Computed values

compound, symmetry, system, functional, cell volume per atom [A^3/atom], experiment
Ni3NdC, Pm-3m, at 1.5 GPa, GGA-PBEsol, 12.4, -
O3-RhNaO2, -, +3% (0001) biaxial strain, r2SCAN meta-GGA, 11.1, unstrained RhNaO2 (R-3m): volume 10.75 Å³/atom (diffraction)
ordered In1.5Al0.5O3, R3, under uniaxial strain of -0.8% in the [0001] direction, GGA-PBE, 11.9, -
ordered Zr0.5Hf0.5O2, P2_1/c, -, r2SCAN meta-GGA, 12.7, -
GePSe3, P2_1/c, -, PET-OMAD-S (machine-learned potential), 23.4, -
ordered Hf0.5Zr0.5Se2, P-3m1, +1.5% (0001) biaxial strain, PET-OMat-S+D3(BJ) (machine-learned potential), 24.9, -
CaHg2As2, I4/mmm, -, PBE+D3(BJ), 25.1, -
Os3LuB2, P6/mmm, -, r2SCAN meta-GGA, 13.1, volume 13.16 Å³/atom (diffraction)
Sc2YN3, I4/mmm, -, PW91, 12.7, -
As, Pm-3m, -, r2SCAN+D3(BJ), 19.4, "As (R-3m): volume 21.52 Å³/atom (299 K, diffraction)"
ordered Hg0.75Zn0.25, Pm-3m, -, GGA-PBEsol, 20.9, -
Ruddlesden-Popper TiSr2O4, -, +1.5% (100) biaxial strain, PET-MAD-S 1.6+D3(BJ) (machine-learned potential), 13.8, unstrained TiSr2O4 (I4/mmm): volume 13.58 Å³/atom (diffraction)